First-principles data

Calculations on Ni incorporated on the Ti sublattice in ordered SrZr$_{0.5}$Ti$_{0.5}$O$_3$ [I4/m] (1-in-4 replacement) with PBE yield a lattice parameter a of 5.661 Å, a cell parameter along the c axis of 8.108 Å, a ⟨d$_{NN}$⟩ (dopant site, 6-fold coordination) of 1.930 Å and an atomic volume change ΔΩ/Ω$_0$ of -1.323 %.
Calculations on CsCl-type MgTl with PBEsol yield a lattice parameter a of 3.616 Å. Experiment gives it a = 3.63 Å (CsCl type).
Calculations on Ta$_6$C$_5$Si [C2/m] with PBE yield a lattice parameter a of 10.24 Å, a lattice constant b of 4.611 Å, a cell parameter along the c axis of 6.516 Å, a ρ$_{calc}$ of 13.36 g/cm3, a mean NN distance of 2.225 Å and a conventional unit-cell parameter β of 108.5 degrees.
With PBEsol, we obtain for Al incorporated on the Si sublattice (site 4 of 5) in ordered Sn$_{0.375}$Si$_{0.625}$ [P1] (1-in-20 replacement) a lattice parameter a of 4.074 Å, a lattice constant b of 7.153 Å, a cell parameter along the c axis of 7.254 Å, a ⟨d$_{NN}$⟩ (dopant site, 4-fold coordination) of 2.558 Å and an atomic volume change ΔΩ/Ω$_0$ of 0.238 %.
Calculations on Pt$_3$IrSi$_4$ [Cm] with r2SCAN yield a lattice parameter a of 11.04 Å, a lattice constant b of 7.180 Å, a cell parameter along the c axis of 5.989 Å, a ρ$_{calc}$ of 12.46 g/cm3, a mean NN distance of 2.409 Å and a conventional unit-cell parameter β of 90.02 degrees.
With r2SCAN, we obtain for Br incorporated on the Cl sublattice in Na$_3$OCl [Pm$\bar{3}$m] (1-in-8 replacement) a lattice parameter a of 4.475 Å, a ⟨d$_{NN}$⟩ (dopant site, 12-fold coordination) of 3.186 Å and an atomic volume change ΔΩ/Ω$_0$ of 0.593 %.
Calculations on TiNbO$_4$ [P$\bar{4}$2$_1$m] with LDA yield a lattice parameter a of 4.671 Å, a cell parameter along the c axis of 5.907 Å, a ρ$_{calc}$ of 5.276 g/cm3, a mean NN distance of 1.967 Å and a shortest interatomic distance of 1.955 Å.
Calculations on Sb substituting for Sn in LiNbO3-type ZnSnO3 [R3c] (1 in 8) with r2SCAN yield a lattice parameter a of 5.287 Å, a cell parameter along the c axis of 14.07 Å, a ⟨d$_{NN}$⟩ (dopant site, 6-fold coordination) of 2.035 Å and an atomic volume change ΔΩ/Ω$_0$ of 0.988 %.
Calculations on Sb incorporated on the Si sublattice in SrAlSi [P$\bar{6}$m2] (1-in-8 replacement) with r2SCAN yield a lattice parameter a of 4.290 Å, a cell parameter along the c axis of 4.772 Å, a ⟨d$_{NN}$⟩ (dopant site, 3-fold coordination) of 2.646 Å and an atomic volume change ΔΩ/Ω$_0$ of 1.733 %.
Calculations on Al incorporated on the Li sublattice in hexagonal antiperovskite LiBa$_3$N (1-in-6 replacement) with r2SCAN yield a lattice parameter a of 8.150 Å, a cell parameter along the c axis of 6.846 Å, a ⟨d$_{NN}$⟩ (dopant site, 12-fold coordination) of 4.084 Å and an atomic volume change ΔΩ/Ω$_0$ of -3.179 %.
With PBE, we obtain for Al incorporated on the Ge sublattice (site 3 of 3) in ordered Ge$_{0.375}$Si$_{0.625}$ [Cm] (16.7% Al doping) a lattice parameter a of 13.13 Å, a lattice constant b of 3.938 Å, a cell parameter along the c axis of 6.858 Å, a ⟨d$_{NN}$⟩ (dopant site, 4-fold coordination) of 2.458 Å and an atomic volume change ΔΩ/Ω$_0$ of 0.771 %.
With r2SCAN, we obtain for Cu incorporated on the Co sublattice (next to 6 Co, 1 Ge and 6 Si) in ordered CoGe$_{0.25}$Si$_{0.75}$ [R3] (1-in-16 replacement) a lattice parameter a of 6.265 Å, a cell parameter along the c axis of 7.757 Å, a ⟨d$_{NN}$⟩ (dopant site, 13-fold coordination) of 2.568 Å and an atomic volume change ΔΩ/Ω$_0$ of 0.896 %.
With PBE, we obtain for InGaAlP$_3$ [Cm] a lattice parameter a of 13.24 Å, a lattice constant b of 3.989 Å, a cell parameter along the c axis of 5.655 Å, a ρ$_{calc}$ of 3.744 g/cm3, a mean NN distance of 2.408 Å and a conventional unit-cell parameter β of 115.3 degrees.
With PBE, we obtain for AlBN$_2$ [R3m] a lattice parameter a of 2.866 Å and a cell parameter along the c axis of 14.06 Å.
Calculations on P substituting for Te (site 4 of 6) in BiSb3Te6 [R3m] (16.7% P) with PBE+D3(BJ) yield a lattice parameter a of 4.162 Å, a cell parameter along the c axis of 58.67 Å, a ⟨d$_{NN}$⟩ (dopant site, 3-fold coordination) of 2.723 Å and an atomic volume change ΔΩ/Ω$_0$ of -7.863 %.
Calculations on C$_2$Si [P3m1] (biaxial ε$_∥$ = -1.2% in (0001) ∥ {111}_cubic) with PBE yield a lattice parameter a of 2.906 Å and a cell parameter along the c axis of 7.221 Å.
Calculations on Pt substituting for Pd in Pd2Si [I4/mmm] (under +1.5% of biaxial strain in the (001) plane, 1 in 16) with PBEsol yield a lattice parameter a of 4.062 Å, a cell parameter along the c axis of 5.541 Å, a ⟨d$_{NN}$⟩ (dopant site, 10-fold coordination) of 2.686 Å and an atomic volume change ΔΩ/Ω$_0$ of 0.106 %.
With PBE, we obtain for ordered Ge$_{1.5}$Si$_{1.5}$N$_4$ [R3] a lattice parameter a of 9.473 Å and a cell parameter along the c axis of 5.817 Å.
Calculations on KI [Immm] (at a (110) biaxial strain of -2.25%) with PBEsol yield a lattice parameter a of 4.849 Å, a lattice constant b of 5.026 Å and a cell parameter along the c axis of 6.857 Å.
Calculations on NbSe$_2$ [P6$_3$/mmc] with PBE+D3(BJ) yield a lattice parameter a of 3.423 Å, a cell parameter along the c axis of 12.57 Å, a ρ$_{calc}$ of 6.532 g/cm3, a mean NN distance of 2.594 Å and an average layer spacing d$_{avg}$ of 6.284 Å. Experiment gives NbSe2 (P63/mmc) a = 3.445 Å (powder X-ray diffraction) and a density of 6.3 g/cm³ (hexagonal, 298 K).
Calculations on Fe incorporated on the Pt sublattice in ThPt$_2$Si$_2$ [Immm] (biaxial ε$_∥$ = -1.2% on (100), 25% Fe) with PBEsol yield a lattice parameter a of 4.165 Å, a lattice constant b of 4.170 Å, a cell parameter along the c axis of 9.787 Å, a ⟨d$_{NN}$⟩ (dopant site, 4-fold coordination) of 2.351 Å and an atomic volume change ΔΩ/Ω$_0$ of -2.255 %.
Calculations on Bi incorporated on the Te sublattice in sphalerite-type CdTe (1-in-16 replacement) with r2SCAN yield a lattice parameter a of 6.565 Å, a ⟨d$_{NN}$⟩ (dopant site, 4-fold coordination) of 2.844 Å and an atomic volume change ΔΩ/Ω$_0$ of 0.330 %.
With PBEsol, we obtain for F incorporated on the O sublattice in anti-CdCl2-type Cs$_2$O (biaxial ε$_∥$ = +2% on (0001), 8.33% F) a lattice parameter a of 4.207 Å, a cell parameter along the c axis of 24.60 Å, a ⟨d$_{NN}$⟩ (dopant site, 6-fold coordination) of 2.958 Å and an atomic volume change ΔΩ/Ω$_0$ of 21.31 %.
Calculations on N incorporated on the O sublattice (next to 2 Ta) in TaNbO$_5$ [Pm] (1-in-20 replacement) with r2SCAN yield a lattice parameter a of 3.841 Å, a lattice constant b of 3.856 Å, a cell parameter along the c axis of 6.858 Å, a ⟨d$_{NN}$⟩ (dopant site, 2-fold coordination) of 1.988 Å and an atomic volume change ΔΩ/Ω$_0$ of 0.128 %.
Calculations on W incorporated on the Nb sublattice in NbV$_3$O$_8$ [C2/m] (1-in-4 replacement) with PBEsol yield a lattice parameter a of 9.213 Å, a lattice constant b of 5.746 Å, a cell parameter along the c axis of 4.616 Å, a ⟨d$_{NN}$⟩ (dopant site, 6-fold coordination) of 1.927 Å and an atomic volume change ΔΩ/Ω$_0$ of -0.093 %.
With PBE, we obtain for V$_3$Co$_2$NiSi$_3$ [P3m1] a lattice parameter a of 3.826 Å and a cell parameter along the c axis of 9.642 Å.
With r2SCAN, we obtain for Ba incorporated on the Cs sublattice in CsCd$_4$As$_3$ [P4/mmm] (1-in-4 replacement) a lattice parameter a of 4.558 Å, a cell parameter along the c axis of 10.57 Å, a ⟨d$_{NN}$⟩ (dopant site, 20-fold coordination) of 4.125 Å and an atomic volume change ΔΩ/Ω$_0$ of -2.733 %.
With PBE, we obtain for CuTe2 [Pa-3] a lattice parameter a of 6.654 Å. When it is measured, a = 6.605 Å (pyrite, synthesized under high pressure).
Calculations on ScInGa$_2$O$_6$ [R3] with PBEsol yield a lattice parameter a of 5.212 Å and a cell parameter along the c axis of 13.77 Å.
With PBEsol, we obtain for C incorporated on the Ge sublattice (next to 4 Si) in SnSi$_2$Ge$_3$ [I$\bar{4}$m2] (6.67% C doping) a lattice parameter a of 3.980 Å, a cell parameter along the c axis of 17.03 Å, a ⟨d$_{NN}$⟩ (dopant site, 4-fold coordination) of 1.997 Å and an atomic volume change ΔΩ/Ω$_0$ of -4.628 %.
Calculations on F incorporated on the O sublattice (next to 1 Ga and 3 Zn) in InGaZnO$_4$ [R3m] (25% F doping) with PBE yield a lattice parameter a of 3.349 Å and a ⟨d$_{NN}$⟩ (dopant site, 4-fold coordination) of 2.383 Å.
With PBEsol, we obtain for Zn$_2$C [Pnnm] a lattice parameter a of 4.735 Å, a lattice constant b of 4.735 Å and a cell parameter along the c axis of 3.279 Å.